Calculated properties

According to DFT-PBEsol, tetragonal Au1 Mg1 Pt1 Ta1 [#99] has a density of states within about 0.2 eV of the Fermi level of 0.526 states/eV per atom and a mean Fermi velocity of 5.565 10⁵ m/s. According to r2SCAN+D3(BJ), CFN [I4mm] (at 2 GPa) has an onset of strong absorption (10 per μm) of 7.695 eV, a reflectance at 589 nm of 5.220 %, a refractive index at 589 nm of 1.592, an extinction coefficient at 589 nm of 0.000, a refractive index at 193 nm of 1.908 and an extinction coefficient at 193 nm of 0.000. Measurements on SiO2 (P42/mnm) find an optical gap of 8.75 eV (single crystal, 290 K, optical absorption threshold). According to r2SCAN-L, fluorite-type SiO2 [Fm-3m] has a calculated smallest direct gap of 2.415 eV. According to DFT-HSE06, monoclinic Ge6 S3 Se2 Te1 [#8] (+1.2% biaxial strain in the (001) plane) has a calculated band gap of 0.42 eV. According to r2SCAN+D3(BJ), Al4Se4BrClI2 [P1] (remark: doubtful) has an electron effective mass of 0.43 m_e. In experiments on Tl2TeO4 (phase not stated), the density is 6.76 g/cm³ (291 K). At the DFT-PBEsol level, Tl2TeO4 [I4/mmm] shows a density of 8.837 g/cm³, a mean distance to the nearest neighbour of 2.181 Å, a lattice constant a of 3.957 Å and a mean distance from the Tl site to its 9 nearest neighbours of 2.960 Å. At the MACE-MPA-0 (machine-learned potential) level, Be2ZnHg5S8 [C2] (remark: without LO-TO splitting) shows a highest zone-center phonon of 479 cm-1. At the DFT-PBEsol level, monoclinic Ge1 Si6 Sn1 [#5] (C2 order) shows a density of 3.406 g/cm³, a mean distance to the nearest neighbour of 2.384 Å, a lattice constant a of 7.934 Å, a lattice constant b of 11.16 Å, a lattice constant c of 12.54 Å and a β of the conventional cell of 108.5 °. According to HSE06+D3, trigonal Ga2 Se1 Te1 [#164] (at 2 GPa) has a lattice constant a of 3.871 Å, a lattice constant c of 32.02 Å, a density of 5.530 g/cm³, a mean distance to the nearest neighbour of 2.483 Å, a shortest distance from Se to its first shell of neighbours of 2.484 Å and a longest distance from Se to its first shell of neighbours of 2.485 Å. According to rVV10, tetragonal Au1 F5 In1 [#85] (remark: doubtful: a missing or small moment may come from starting with too little spin, or none) has a calculated band gap of 0.00 eV. At the DFT-HSE06 level, tetragonal Ba1 Hg1 K1 Sb1 [#129] shows a median energy of the optical transitions of 2.417 eV. According to DFT-PBEsol, trigonal O6 S2 Sc6 Se1 [#162] has an elastic constant C33 of 242.4 GPa, an elastic constant C44 of 92.62 GPa, a Poisson's ratio (Hill average) of 0.275, a longitudinal speed of sound in a polycrystal of 7.698 km/s, a transverse speed of sound in a polycrystal of 4.286 km/s and an elastic Debye temperature of 596.1 K. At the DFT-r2SCAN level, tetragonal Ba1 Hf1 Se3 [#140] shows a density of 6.592 g/cm³, a mean distance to the nearest neighbour of 2.769 Å, a lattice constant a of 7.225 Å, a lattice constant c of 10.67 Å and a mean distance from the Hf site to its 6 nearest neighbours of 2.639 Å. According to DFT-PBEsol, CrCu2ZnN [P4/mmm] (-3% biaxial strain in the (001) plane) has an energy relative to the unstrained cell of 20.37 meV/atom and a mean in-plane stress, positive in tension of -10.34 GPa. According to DFT-r2SCAN, orthorhombic Bi1 Cu2 La1 O2 Se2 [#35] has an electron effective mass of 0.44 m_e. According to MACE-MPA-0 (machine-learned potential), orthorhombic Ag5 Cr1 [#65] has a volume of 17.8 Å³/atom.